We ran DFT-HSE06 on Ta2ReMn (space group Pmma) and found that its volume is 15.2 Å³/atom.
We ran DFT-r2SCAN on La2Sc2Ge2C (space group I4/mmm) and found that its volume is 23.1 Å³/atom.
When MnZn (space group P4/mmm) is calculated with DFT-r2SCAN, the volume is 14.3 Å³/atom. In experiments on MnZn (Pm-3m), the volume is 14.47 Å³/atom (diffraction).
When FeIr4Rh3 (space group C2/m) is calculated with PET-OMat-S (machine-learned potential), the volume is 14.1 Å³/atom.
We ran DFT-PBEsol on HfTa2TiSi2 (space group Pmc2_1) and found that its volume is 16.1 Å³/atom.
We ran TM on Ta3IrRu3Al (space group I4mm) and found that its volume is 15.2 Å³/atom.
We ran DFT-PBEsol on HgGa4P4Se (space group R3m) and found that its volume is 21.5 Å³/atom.
When B1 plutonium monoantimonide is calculated with BEEF-vdW, the volume is 31.8 Å³/atom. When it is measured, the volume is 30.39 Å³/atom (diffraction).
When Sn4Se3STe4 (space group Cm) is calculated with rVV10, the volume is 31.5 Å³/atom.
We ran DFT-PBEsol on La5Cu4Zn (space group P4/mmm) and found that its volume is 23.5 Å³/atom.
We ran DFT-r2SCAN on K2HfZrO6 (space group Cm) and found that its volume is 14.3 Å³/atom.
We ran DFT-PBEsol on Rb2TeSe2 (space group Cmc2_1) and found that its volume is 33.1 Å³/atom.